Computed values

[r2SCAN+rVV10] RbBiSe2 in P6_3/mmc, No. 194: V/N = 31.7 Å³/atom
[DFT (r2SCAN)] MoO2 in P2_1, No. 4: V/N = 10.8 Å³/atom; vs lab value: MoO2 (P21/c): volume = 10.83 Å³/atom (diffraction)